1. orthorhombic WSb2 (Fdd2, no. 43), on the lattice of CrSb2: DFT-PBE DOS near EF (about ±0.4 eV) 0.662 states/eV per atom
2. Ca2FeSbO6 (P21/m), +4.5% biaxial strain in the (100) plane, other dimensions held: DFT-PBE (remark: not the ground state; doubtful) DOS near EF (about ±0.4 eV) 0.146 states/eV per atom, spin polarisation near the Fermi level -33.61 %
3. VNbO4 (I41md), spins alternating (001) planes: RPBE (remark: doubtful) DOS near EF (about ±0.4 eV) 0.507 states/eV per atom
4. hexagonal Mo3ReS8 (P-6m2, no. 187), at 6 GPa: PBE+D3(BJ) DOS near EF (about ±0.4 eV) 0.241 states/eV per atom
5. hexagonal YCo4B (P6/mmm, no. 191): DFT (LDA) DOS near EF (about ±0.4 eV) 1.192 states/eV per atom, spin polarisation near the Fermi level -43.09 %, largest atomic spin magnetic moment 1.401 Bohr magnetons [expt.: ordered moment 1.6 μB (for Co, the larger of two different cobalt moments)]
6. cubic K3W4S12 (Im-3m, no. 229), at 8 GPa: DFT (LDA) DOS near EF (about ±0.4 eV) 0.420 states/eV per atom
7. monoclinic Ti2GeSi3 (P2/c, no. 13), +3% biaxial strain in the (001) plane: PW91 DOS near EF (about ±0.4 eV) 0.375 states/eV per atom
8. hexagonal HfCo6Ge6 (P6/mmm, no. 191), -2.4% uniaxial strain along [1-100], other dimensions held: DFT-PBE DOS near EF (about ±0.4 eV) 0.719 states/eV per atom, strain energy per atom 7.766 meV atom⁻¹, applied uniaxial stress (σ > 0 for tension) -7.827 GPa
9. rhombohedral Cu3InAlO6 (R3m, no. 160): RPBE DOS near EF (about ±0.4 eV) 0.613 states/eV per atom, spin polarisation near the Fermi level -42.67 %, largest atomic spin magnetic moment 0.562 Bohr magnetons
10. orthorhombic ZrTi3Si8 (Pmm2, no. 25): DFT-PBEsol DOS near EF (about ±0.4 eV) 0.272 states/eV per atom
11. tetragonal VW4Si10 (I4/mmm, no. 139), at 4 GPa: TPSS DOS near EF (about ±0.4 eV) 0.204 states/eV per atom
12. cubic SnSTe (F-43m, no. 216), on the lattice of ReSTe: DFT-PBEsol (remark: doubtful) DOS near EF (about ±0.4 eV) 0.331 states/eV per atom